Simulation summary

HSE06 predicts that VTa$_4$TiC$_6$ [P$\bar{3}$m1, No. 164] has a volume of 10.5 Å³ per atom. PBEsol gives In$_2$GaN$_2$As [P3m1, No. 156] a density of states within about 0.2 eV of the Fermi level of 0.240 states/eV per atom, a shear modulus (Hill average) of 33.12 GPa, a Young's modulus (Hill average) of 88.90 GPa, an elastic constant C11 of 138.4 GPa, an elastic constant C12 of 60.05 GPa and an elastic constant C13 of 67.95 GPa. HSE06 gives GaAl$_5$N$_6$ [P31m, No. 157] (remark: doubtful: it includes the strain energy of another functional's geometry) a formation energy of -1.40 eV per atom. PET-MAD-S 1.6 (machine-learned potential) predicts that GaAlSSe$_2$ [Cc, No. 9] (under biaxial strain of -1.5% in the (001) plane) has a volume of 23.6 Å³ per atom. LDA predicts that CdZn3Se3Te [Pmm2] (-1.2% uniaxial strain along [010]) has an energy relative to the unstrained cell of 0.802 meV/atom and a uniaxial stress, positive in tension of -0.876 GPa. PBEsol gives HgInGaTe$_4$ [I$\bar{4}$, No. 82] a formation energy of -0.27 eV per atom. DD-RSH-CAM gives SrO$_2$ (strontium peroxide) [Cmcm, No. 63] (under biaxial strain of +2% in the (001) plane) a computed smallest direct gap of 7.496 eV. r2SCAN predicts that KHBr$_2$ [I4/mcm, No. 140] has a static dielectric constant of 8.2. r2SCAN predicts that ZrCoCuZn [F-43m] has a density of 7.962 g/cm³, a mean distance to the nearest neighbour of 2.664 Å, a lattice constant a of 6.152 Å and a mean distance from the Cu site to its 8 nearest neighbours of 2.664 Å. PBEsol gives Hf$_2$Si (dihafnium silicide) [I4/mcm, No. 140] ((001) plane strained biaxially by +2.4%, remaining dimensions unchanged) a lowest optical phonon at the zone centre (negative if imaginary) of 101.3 cm⁻¹. r2SCAN gives Bi$_2$O$_2$Se (bismuth oxyselenide) [I4/mmm, No. 139] a lowest optical phonon at the zone centre (negative if imaginary) of 20.44 cm⁻¹, a mean lattice thermal conductivity at 300 K of 1.812 W/(m K), a lattice thermal conductivity across the c axis at 300 K of 2.200 W/(m K), a lattice thermal conductivity along the c axis at 300 K of 1.034 W/(m K) and a mean lattice thermal conductivity at 300 K with a single isotope of each element of 1.817 W/(m K). In the lab, it shows a thermal conductivity of 1 W/(m K) (polycrystal, 295 K, measured total), a thermal conductivity of 1.74 W/(m K) (single crystal, in the basal plane, 300 K, frequency-domain thermoreflectance) and a thermal conductivity of 0.92 W/(m K) (single crystal, along c, 300 K, frequency-domain thermoreflectance). PET-OMAD-S (machine-learned potential) gives CsScSe$_2$ [C2/c, No. 15] a volume of 37.5 Å³ per atom.